Computed values

zinc scandium aluminum oxide (Zn2ScAl3O8) (R-3m, #166) was studied in SG4, where its volume equals 10 Å³ per atom.

the Nb-Fe-In compound NbFe2In (Fm-3m, #225) (-1% (110) biaxial strain) was studied in DFT-HSE06, where its lowest optical phonon at the zone centre (negative if imaginary) equals 192.1 cm⁻¹.

Experiment gives unstrained WC (P-6m2) a volume of 10.38 Å³/atom (300 K, diffraction). Within OFR2, hexagonal tungsten monocarbide (+1.5% (11-20) biaxial strain) is found to have a volume of 11 Å³ per atom.

Pb2CaMoO6 (C2/m) was studied in N12, where its lowest optical phonon at the zone centre (negative if imaginary) equals -38.12 cm⁻¹.